DFT results

HSE03 run on zinc-blende CdS [F-43m] finished: volume = 26 Å³/atom; vs experimental value: volume 24.81 Å³/atom (diffraction)
WC run on MnAl [Pm-3m], +1.5% uniaxial strain along [111], other dimensions held finished: density of states within about 0.2 eV of the Fermi level = 1.037 states/eV per atom, mean Fermi velocity = 2.610 10⁵ m/s, spin polarisation near the Fermi level = -81.14 %, largest spin moment on one atom = 1.839 μB, energy relative to the unstrained cell = 2.610 meV/atom, uniaxial stress, positive in tension = 4.394 GPa; vs experimental value: unstrained MnAl (τ, P4/mmm): ordered moment 1.94 μB (for Mn)
HLE17 run on CsNbCl3 [#194] (remark: doubtful: a missing or small moment may come from starting with too little spin, or none) finished: density of states within about 0.2 eV of the Fermi level = 0.420 states/eV per atom
PET-MAD-S 1.6+D3(BJ) (machine-learned potential) run on MgSc2Te4 [#166] finished: shear modulus (Hill average) = 19.88 GPa, Young's modulus (Hill average) = 49.43 GPa, elastic constant C11 = 76.32 GPa, elastic constant C12 = 17.71 GPa, elastic constant C13 = 15.94 GPa, elastic constant C33 = 45.67 GPa
HSE12s run on CoAl8 [#139] (remark: without LO-TO splitting) finished: top optical phonon = 370 cm-1
DFT (LDA) run on Cu4PbSiS4Se2 [Cm], -3.6% biaxial strain in the (001) plane finished: density of states within about 0.4 eV of the Fermi level = 0.333 states/eV per atom
DFT (r2SCAN) run on TiPt2Al5 [#139], +2.4% uniaxial deformation along [100] finished: density of states within about 0.2 eV of the Fermi level = 0.282 states/eV per atom, energy relative to the unstrained cell = 4.778 meV/atom, uniaxial stress, positive in tension = 4.242 GPa
DFT (LDA) run on Ge5Si4C3 [#6] (remark: doubtful: it includes the strain energy of another functional's geometry) finished: energy of formation = 0.4 eV/atom